DFT results

orthorhombic Mn₂FePtNi₄ intermetallic [Pmm2] (+1.5% isotropic strain within the (010) plane) was studied in DFT (PBEsol), where its atomic volume equals 12 Å3/atom.
Within DFT (PBEsol), Ba2TiSnO6 [P4/mmm] (-1.5% biaxial strain in the (001) plane) is found to have an atomic volume of 13 Å3/atom.
tetragonal niobium arsenide NbAs [I4₁md] (+1.5% [100] uniaxial strain) was studied in PET-OMat-S+D3(BJ) (machine-learned potential), where its atomic volume equals 17 Å3/atom. As measured, unstrained NbAs (I41md) has a volume of 17.39 Å³/atom (diffraction).
Within r²SCAN+D4, cubic ordered Al₀.₇₅In₀.₂₅As [P4̄3m] is found to have an atomic volume of 24 Å3/atom.
Within CHGNet 0.3.0 (machine-learned potential), Ca2Cu3O5 [Immm] is found to have an atomic volume of 12 Å3/atom.
tetragonal LiAgClBr [P4/mmm] (-2.4% isotropic strain within the (100) plane) was studied in MACE-MPA-0 (machine-learned potential), where its atomic volume equals 22 Å3/atom.
Within WC, calcite CaCO₃ [R3̄c] is found to have an atomic volume of 12 Å3/atom. Experiment gives it a volume of 12.14 Å³/atom (diffraction).
elpasolite Cs₂LiYCl₆ [Fm3̄m] (1.5 GPa) was studied in PET-MAD-S 1.6+D3(BJ) (machine-learned potential), where its atomic volume equals 27 Å3/atom. Measurements on Cs2LiYCl6 (Fm-3m) at ambient pressure find a volume of 28.82 Å³/atom (diffraction).
Within DFT (PBEsol), Sc2RuFeO6 [R3] is found to have an atomic volume of 11 Å3/atom.
orthorhombic sodium cobalt fluoride NaCoF₄ [Cmmm] was studied in MACE-MPA-0 (machine-learned potential), where its atomic volume equals 14 Å3/atom.
Within PET-OMat-S (machine-learned potential), CrTi4NbN6 [P-3m1] (-0.5% uniaxial strain along [0001]) is found to have an atomic volume of 10 Å3/atom.
SnGeSi [Imma] was studied in PET-OMat-S (machine-learned potential), where its atomic volume equals 26 Å3/atom.
ScBi2TiO6 [R3] was studied in SevenNet-l3i5 (machine-learned potential), where its atomic volume equals 13 Å3/atom.
Within Stillinger-Weber (force field), trigonal ordered CdS₀.₂₅Se₀.₅Te₀.₂₅ [P3m1] is found to have an atomic volume of 28 Å3/atom.
rhombohedral ordered NaCl₀.₈Br₀.₂ [R3̄m] (+2.4% isotropic strain within the (112̄0) plane) was studied in DFT (PBEsol), where its atomic volume equals 24 Å3/atom.
Within DFT (PBEsol), Rh4CoAl3 [P3m1] is found to have an atomic volume of 13 Å3/atom.
L12 TaCo₃ [Pm3̄m] was studied in DFT-LDA, where its atomic volume equals 11 Å3/atom. When it is measured, the volume is 12.36 Å³/atom (diffraction).
trigonal Hf₃S₂Se₃Te [P3m1] (+2.4% isotropic strain within the (0001) plane) was studied in rev-vdW-DF2, where its atomic volume equals 25 Å3/atom.
trigonal CoRhAsBi [P3m1] was studied in DFT (PBE), where its atomic volume equals 18 Å3/atom.
rock-salt ZrN [Fm-3m] was studied in SevenNet-0 (machine-learned potential), where its atomic volume equals 12 Å3/atom. Experiment gives it a volume of 11.99 Å³/atom (diffraction).
Within LAK, monoclinic W₁₂Pt₂AgAl intermetallic [P2/m] is found to have an atomic volume of 16 Å3/atom.
Ti2ZrN3 [P2/m] was studied in DFT (PBE), where its atomic volume equals 11 Å3/atom.
tetragonal ordered Li₃SCl₀.₅I₀.₅ [P4/mmm] was studied in PBE+D3(BJ), where its atomic volume equals 19 Å3/atom.
Within PET-OMat-S (machine-learned potential), Li4ScNbN4 [P2/m] is found to have an atomic volume of 10 Å3/atom.